Simulation summary

According to r2SCAN, Ba3ZrTi2O9 (Amm2) has a cell volume per atom of 13 Å3/atom. According to r2SCAN, vanadium ruthenium iridium oxide (VRu2IrO8) (Imm2) (pressurized to 10 GPa) has a cell volume per atom of 10 Å3/atom. According to AM05, Au2Cu intermetallic (P-3m1) has a cell volume per atom of 15 Å3/atom. At the PBEsol level, indium oxide (In2O3) (P-3m1) shows a cell volume per atom of 12 Å3/atom. As measured, In2O3 (R-3c) has a volume of 12.61 Å³/atom (diffraction). According to PBEsol, Ca2Cu intermetallic (Pnma) (under uniaxial strain of +3.6% in the [100] direction) has a cell volume per atom of 29 Å3/atom. According to r2SCAN, gallium aluminum antimonide (Ga5AlSb6) (P3m1) (pressurized to 4.5 GPa) has a cell volume per atom of 27 Å3/atom. At the PBE+D3(BJ) level, demicheleite-(Cl) (BiSCl) shows a cell volume per atom of 25 Å3/atom. In experiments on it, the volume is 25.79 Å³/atom (diffraction). At the PBEsol level, β-AuTi3 (-2% equibiaxial strain in (001)) shows a cell volume per atom of 16 Å3/atom. Measurements on unstrained AuTi3 (Pm-3n) find a volume of 16.54 Å³/atom (diffraction). At the LAK level, Cd2SSe (P3m1) shows a cell volume per atom of 28 Å3/atom. According to PBE, Co5Ga3Al2 intermetallic (R-3m) has a cell volume per atom of 12 Å3/atom. At the PBEsol level, W2PtAl5 intermetallic (P4/mmm) shows a cell volume per atom of 15 Å3/atom. At the PBE+D3(BJ) level, Nb3ReS4Se4 (P3m1) shows a cell volume per atom of 19 Å3/atom. At the MACE-MPA-0 (machine-learned potential) level, Cd2AsBr (R-3m) shows a cell volume per atom of 26 Å3/atom. At the MACE-MPA-0 (machine-learned potential) level, Ge6Sn2Se7Te (Pm) shows a cell volume per atom of 25 Å3/atom. According to MACE-MPA-0 (machine-learned potential), lead hafnium ruthenium oxide (Pb2HfRuO6) (C2/m) has a cell volume per atom of 13 Å3/atom. According to EAM (force field), CsCl-type ZrCu (-1% equibiaxial strain in (111)) has a cell volume per atom of 17 Å3/atom.